Within optB88-vdW, a (110)-oriented surface of tetragonal Pt5PdCu4 in P4/mmm, no. 123 (7.7 Å film) is found to have a work function of 5.50 eV.
Within PBEsol+DMFT, 3R-NbSe2 in R3m, no. 160 is found to have a largest lasting moment of a d shell in the paramagnet of 0.280 μB and a largest instantaneous moment of a d shell of 1.714 μB.
Within r2SCAN, a vanadium atom occupying a Ga lattice site in hexagonal InGaO3 in P63/mmc, no. 194 (1 in 6) is found to have a substitution energy of -0.75 eV.
Within MS-B86bl, open-framework Si (Si24) is found to have a computed widest gap near the Fermi level of 0.788 eV and a computed gap between filled and empty levels of 0.788 eV. Experiment gives it a band gap of 1.3 eV (open-framework Si24, quasidirect).
orthorhombic Ca2MnWN4 in Pmn21, no. 31 was studied in EV93, where its largest spin moment on one atom equals 4.200 μB.
A Hg atom occupying a Tl lattice site in monoclinic Cs2TlAs in P21/m, no. 11 (12.5% Hg) was studied in r2SCAN (remark: doubtful), where its net spin moment of the cell equals 0.456 μB and its largest spin moment on one atom equals 0.044 μB.
Within PBEsol, Ti4FeRh in P4/mmm is found to have a volume of 14.3 Å³ per atom.
A P atom occupying an As lattice site (4-fold site) in orthorhombic LaCoNiAs2 in Cmme, no. 67 (1 in 12) was studied in LDA, where its density of states within about 0.4 eV of the Fermi level equals 0.623 states/eV per atom.
Within optB88-vdW, Cd substituting for Zn (14-fold site) in Pd4Zn2GaSn in P4/mmm (1 in 8) (remark: doubtful: it includes the strain energy of another functional's geometry) is found to have a substitution energy of 0.02 eV.
A (101)-oriented surface of tetragonal Ti4Ru5Al in P4/mmm, no. 123 (6.0 Å film) was studied in r2SCAN, where its work function equals 3.56 eV.
Within HSE06, a (100)-oriented surface of monoclinic W2Mo8Cr in C2/m, no. 12 (7.6 Å film) is found to have a computed band gap of 0.00 eV.
A (10-10)-oriented surface of trigonal V2W in P-3m1, no. 164 (3.7 Å film) was studied in HSEsol, where its work function equals 4.34 eV.
trigonal Hf3Zr2S8Te2 in P-3m1, no. 164 was studied in rVV10, where its density of states within about 0.4 eV of the Fermi level equals 0.271 states/eV per atom.
Within HSE06, a Ni atom occupying a Cu lattice site in trigonal CaCuAs in P31m, no. 157 (1 in 9) (remark: doubtful: it includes the strain energy of another functional's geometry) is found to have a substitution energy of -0.05 eV.
Within EAM (force field), a (100)-oriented surface of monoclinic Fe2Pt2Pd5 in C2/m, no. 12 (8.2 Å film) is found to have a surface energy of 2.19 J/m².
The (0001) surface of CoNi3Cu2 in P-3m1 (12.2 Å film) was studied in r2SCAN, where its surface energy equals 2.30 J/m².
rhombohedral Ti2SbS in R3m, no. 160 was studied in r2SCAN, where its density of states within about 0.4 eV of the Fermi level equals 0.677 states/eV per atom.
Within LDA, tetragonal Fe2B in I4/mcm, no. 140 is found to have a density of states within about 0.4 eV of the Fermi level of 0.958 states/eV per atom, a spin polarisation near the Fermi level of 4.50 % and a largest spin moment on one atom of 1.397 μB. Measurements on it find an ordered moment of 1.9 μB (tetragonal CuAl2-type, for Fe).
An In atom occupying a Sc lattice site (site 1 of 2) in monoclinic Sc3SiS2 in C2/m, no. 12 (1 in 15) was studied in r2SCAN, where its lattice constant a equals 6.475 Å, its lattice constant b equals 11.46 Å, its lattice constant c equals 3.773 Å, its mean distance from the doped site to its 6 nearest neighbours equals 2.745 Å and its change in volume per atom equals 1.654 %.
The (010) surface of MnSnSb2O8 in Cmmm (6.8 Å film) was studied in PBEsol (remark: not the ground state), where its density of states within about 0.2 eV of the Fermi level equals 0.177 states/eV per atom, its spin polarisation near the Fermi level equals 72.15 % and its largest spin moment on one atom equals 3.935 μB.
trigonal Au2Cu4Sn3Bi3 in P3m1, no. 156 was studied in HSE06, where its density of states within about 0.4 eV of the Fermi level equals 0.371 states/eV per atom.
Within PBEsol, a (100)-oriented surface of tetragonal Tl2HgGeTe4 in I-42m, no. 121 (12.5 Å film) is found to have an electron affinity of 4.73 eV.
A neutral Hg-on-Zn antisite defect in tetragonal CdHgZn2S4 in P-42m, no. 111 (32-atom cell, from the pure elements) was studied in WC (remark: doubtful: it includes the strain energy of another functional's geometry), where its defect formation energy equals 1.01 eV.
A Mg atom occupying an Ag lattice site (next to 9 Ag and 3 Cu) in rhombohedral Ag3Cu7 in R-3m, no. 166 (16.7% Mg) was studied in r2SCAN, where its density of states within about 0.4 eV of the Fermi level equals 0.281 states/eV per atom.
Within PBEsol, Fe7InN2 in Fm-3m is found to have a volume of 10.6 Å³ per atom.
Within PET-OMat-S (machine-learned potential), orthorhombic BaSr2RhO5 in Immm, no. 71 is found to have a volume of 15.5 Å³ per atom.
Within LDA, a Se atom occupying a S lattice site (next to 2 Mg and 2 Zn) in orthorhombic ordered Mg0.25Zn0.75S in Pmm2, no. 25 (1 in 16) is found to have a computed widest gap near the Fermi level of 2.044 eV and a computed gap between filled and empty levels of 2.044 eV. Experimentally, Mg0.25Zn0.75S (alloy, P63mc) has a band gap of 3.95 eV (film, 300 K, optical transmission).
A neutral vacant Ir site (site 2 of 3) in monoclinic V2Ru3Ir3 in Pm, no. 6 (32-atom cell) was studied in BEEF-vdW, where its density of states within about 0.4 eV of the Fermi level equals 0.991 states/eV per atom.
Within r2SCAN+rVV10, a (110)-oriented surface of cubic Fr3FeF6 in Fm-3m, no. 225 (13.5 Å film) is found to have an ionization potential of 5.53 eV.
A Bi atom occupying a Te lattice site (next to 2 Ba, 1 Ca and 3 Sr) in monoclinic BaSr2CaTe4 in P2/m, no. 10 (1 in 16) was studied in PBEsol, where its substitution energy equals 2.72 eV.
Within WC, a (001)-oriented surface of cubic V2Al3 in P4132, no. 213 (10.0 Å film) is found to have a density of states within about 0.2 eV of the Fermi level of 0.811 states/eV per atom.
Within PBEsol, a neutral Ga vacancy in Co3Ga3Ge in R-3m (28-atom cell, from the pure elements) is found to have a defect formation energy of 1.48 eV.